With r2SCAN+rVV10, we obtain for K1 O3 Sb1 [#227] a cell volume per atom of 14.3 Å3/atom. When K1 O3 Sb1 (R-3) is measured, the volume is 15.11 Å³/atom (diffraction).